How well do first-principles methods describe CaAl2Ge2 (P-3m1)?

Volume. Calculations give 21.51 Å³/atom with r²SCANh, 21.79 Å³/atom with MACE-MPA-0 (machine-learned potential), 22.02 Å³/atom with rev-vdW-DF2, 21.92 Å³/atom with DFT-PBE, 21.15 Å³/atom with PET-OMAD-S (machine-learned potential), 21.33 Å³/atom with r²SCAN+rVV10, 21.14 Å³/atom with DFT-PBEsol, 21.25 Å³/atom with vdW-DF-cx, 21.04 Å³/atom with PBE+D3(BJ), 21.93 Å³/atom with PET-OMat-S (machine-learned potential), 21.27 Å³/atom with AM05, 21.67 Å³/atom with hybrid DFT (HSE06), 21.53 Å³/atom with DFT (r2SCAN) and 20.49 Å³/atom with DFT (LDA). Experiment gives 21.68 Å³/atom (293 K, diffraction).

Lattice constant c. Calculations give 7.042 Å with DFT-PBEsol, 7.148 Å with DFT (r2SCAN) and 7.16 Å with DFT-PBE. Measurements give 7.173 Å (powder, X-ray diffraction) and 7.177 Å (293 K, diffraction).

Lattice constant a. Calculations give 4.207 Å with DFT-PBE, 4.164 Å with DFT-PBEsol and 4.17 Å with DFT (r2SCAN). Measurements give 4.175 Å (powder, X-ray diffraction) and 4.176 Å (293 K, diffraction).